How well do first-principles methods describe K5ThF9 (Cmc21)?

Volume. Calculations give 17.63 Å³/atom with DFT-r2SCAN and 17.14 Å³/atom with r2SCAN+rVV10. Measurements give 18.11 Å³/atom (diffraction).

Density. Calculations give 3.87 g/cm³ with r2SCAN+rVV10 and 3.76 g/cm³ with DFT-r2SCAN. In the lab it is 3.66 g/cm³ (single crystal, calculated from X-ray cell, X-ray diffraction).